{"compound": "tetragonal F4 Na1 Ni1 Tl1", "space_group": "#107", "method": "PET-OMat-S (machine-learned potential)", "average volume per atom [Å3/atom]": 16.0}
{"compound": "orthorhombic Mo1 Nb1", "space_group": "#35", "method": "r2SCAN", "lattice parameter a [angstrom]": 3.213, "cell parameter along the b axis [angstrom]": 4.593, "c lattice constant [angstrom]": 13.58, "crystal density [g/cc]": 9.385, "average nearest-neighbor distance ⟨dNN⟩ [angstrom]": 2.738, "shortest interatomic distance involving Mo [angstrom]": 2.682}
{"compound": "rhombohedral Na1 Sb1 Te2", "space_group": "#166", "system": "uniaxial [0001] strain of +2.4%", "method": "LDA", "average volume per atom [Å3/atom]": 30.1}
{"compound": "orthorhombic Lu1 Nb1 Si2", "space_group": "#26", "method": "r2SCAN+SOC", "remark": "doubtful: it includes the strain energy of another functional's geometry", "E_form [eV per atom]": -0.71}
{"compound": "SnGeSi8", "space_group": "R3m", "system": "-0.75% biaxial strain in the (0001) plane", "method": "PBE", "energy relative to the unstrained structure [meV per atom]": 1.314, "mean in-plane stress σ∥ (positive = tensile) [GPa]": -1.218}
{"compound": "rhombohedral Cd1 Pb1 Se2", "space_group": "#166", "method": "PBEsol", "lattice parameter a [angstrom]": 4.156, "c lattice constant [angstrom]": 20.26, "crystal density [g/cc]": 7.851, "average nearest-neighbor distance ⟨dNN⟩ [angstrom]": 2.888}
{"compound": "monoclinic iron phosphorus trisulfide", "space_group": "#12", "system": "-2.4% (001) biaxial strain", "method": "HSE06", "remark": "not the ground state", "magnetic moment [μB/atom]": 0.00}
{"compound": "RbW2O6", "space_group": "Fm-3m", "system": "-3% biaxial strain in the (001) plane", "method": "PBEsol", "average DOS within approximately ±0.2 eV of the Fermi level [states/eV per atom]": 0.136, "energy relative to the unstrained structure [meV per atom]": 48.97, "mean in-plane stress σ∥ (positive = tensile) [GPa]": -21.41}
{"compound": "monoclinic Al1 Ga1 O3", "space_group": "#8", "system": "-1% (001) biaxial strain", "method": "PBEsol", "maximum first-shell O–neighbour separation r_max [angstrom]": 2.067, "(001) out-of-plane strain [%]": 0.620}
{"compound": "trigonal Au2 Bi1 O4 Sc1", "space_group": "#164", "method": "PBEsol", "average volume per atom [Å3/atom]": 15.6}
{"compound": "Cu2FeSnSe4", "space_group": "I-42m", "method": "LDA", "average DOS within approximately ±0.2 eV of the Fermi level [states/eV per atom]": 0.471, "spin polarization around the Fermi energy [%]": -33.35, "maximum spin magnetic moment on a single atom [μB]": 2.959}
{"compound": "VSnSe4", "space_group": "P-3m1", "system": "spins ferromagnetic", "method": "rSCAN", "average DOS within approximately ±0.4 eV of the Fermi level [states/eV per atom]": 0.471, "spin polarization around the Fermi energy [%]": 70.84, "maximum spin magnetic moment on a single atom [μB]": 1.541}
{"compound": "orthorhombic Hf2 Nb1 O8 Ti1", "space_group": "#35", "method": "TPSS", "average DOS within approximately ±0.4 eV of the Fermi level [states/eV per atom]": 0.323, "spin polarization around the Fermi energy [%]": 64.71, "maximum spin magnetic moment on a single atom [μB]": 0.552}
{"compound": "orthorhombic Fe1 Na2 O3", "space_group": "#36", "method": "LDA", "magnetic moment [μB/atom]": 0.00}
{"compound": "trigonal Mg2 Ni2 O9 Ta2", "space_group": "#165", "method": "r2SCAN", "maximum spin magnetic moment on a single atom [μB]": 1.690}
{"compound": "tetragonal Hf1 N2 V1", "space_group": "#123", "system": "spin-polarized, FM", "method": "LDA", "remark": "doubtful", "magnetic moment [μB/atom]": 0.19}
{"compound": "monoclinic protactinium oxytribromide", "space_group": "#12", "method": "r2SCAN+D3(BJ)", "shortest Pa–neighbor distance in the first coordination shell [angstrom]": 2.182, "maximum first-shell Pa–neighbour separation r_max [angstrom]": 2.325}
{"compound": "tetragonal Ca1 Si2 Tl2", "space_group": "#99", "system": "+1% equibiaxial strain in (110), other strain components zero", "method": "PBE", "energy relative to the unstrained structure [meV per atom]": 1.424, "mean in-plane stress σ∥ (positive = tensile) [GPa]": 0.694}
{"compound": "trigonal Ge1 Se8 Sn3", "space_group": "#164", "method": "PBE+D3(BJ)", "E_form [eV per atom]": -0.30}
{"compound": "trigonal Al3 Cu1 Ni1", "space_group": "#156", "system": "at p = 5 GPa", "method": "PBEsol", "volume strain εV [%]": -3.528}
{"compound": "LaAuCoGe2", "space_group": "I-4m2", "method": "PET-OMat-S (machine-learned potential)", "lowest zone-centre optic mode frequency (negative when imaginary) [cm⁻¹]": 65.26}
{"compound": "wurtzite zinc sulfide", "space_group": "#186", "system": "uniaxial [11-20] strain of -2%", "method": "HSE06@PBE", "calculated band gap Eg [eV]": 3.40, "observed": "unstrained ZnS (2H, P63mc): band gap = 3.91 eV (2 K, gap at Gamma)"}
{"compound": "rhombohedral Cd2 F1 P1", "space_group": "#166", "system": "at p = 2.5 GPa", "method": "LDA", "remark": "doubtful", "average DOS within approximately ±0.2 eV of the Fermi level [states/eV per atom]": 0.048}
{"compound": "Na6S5O", "space_group": "P31m", "system": "-1.5% biaxial strain in the (0001) plane", "method": "r2SCAN", "remark": "without LO-TO splitting", "maximum zone-center phonon frequency (no LO-TO splitting) [cm⁻¹]": 679}
{"compound": "Br6 Pb1 Ti1", "system": "2D sheet, uniaxial strain εxx = +0.8%, x ∥ shortest lattice vector", "method": "HSE06", "calculated direct gap Eg,dir [eV]": 2.380}
{"compound": "tetragonal Hf1 N2 Ti1", "space_group": "#123", "method": "PET-OMat-S (machine-learned potential)", "average volume per atom [Å3/atom]": 10.8}
{"compound": "Fe7Co", "space_group": "Cmmm", "system": "+3.6% shear strain between [010] and [001]", "method": "PBE", "average DOS within approximately ±0.2 eV of the Fermi level [states/eV per atom]": 0.854, "spin polarization around the Fermi energy [%]": 16.55, "maximum spin magnetic moment on a single atom [μB]": 2.563, "energy relative to the unstrained structure [meV per atom]": 2.409, "τ [GPa]": 1.923}
{"compound": "Mo2S3Te", "space_group": "P3m1", "system": "-3% biaxial strain in the (0001) plane", "method": "PBE+D3(BJ)", "remark": "doubtful", "mh* (harmonic average over directions) [m₀]": 1.476}
{"compound": "WZ indium phosphide", "system": "-1% (0001) biaxial strain", "method": "Vashishta (force field)", "average volume per atom [Å3/atom]": 25.5, "observed": "unstrained InP (F-43m): volume = 25.41 Å³/atom (diffraction)"}
{"compound": "BaSrF4", "space_group": "P4/nmm", "method": "PBEsol", "average volume per atom [Å3/atom]": 17.6}
{"compound": "SnSi4C5", "space_group": "P3m1", "system": "-3.6% biaxial strain in the (0001) plane", "method": "PBE", "lattice parameter a [angstrom]": 3.082, "c lattice constant [angstrom]": 13.27, "crystal density [g/cc]": 4.428, "average nearest-neighbor distance ⟨dNN⟩ [angstrom]": 1.896, "shortest Sn–neighbor distance in the first coordination shell [angstrom]": 2.038, "maximum first-shell Sn–neighbour separation r_max [angstrom]": 2.196}
{"compound": "orthorhombic copper stannate", "space_group": "#29", "method": "MACE-MPA-0 (machine-learned potential)", "average volume per atom [Å3/atom]": 11.3}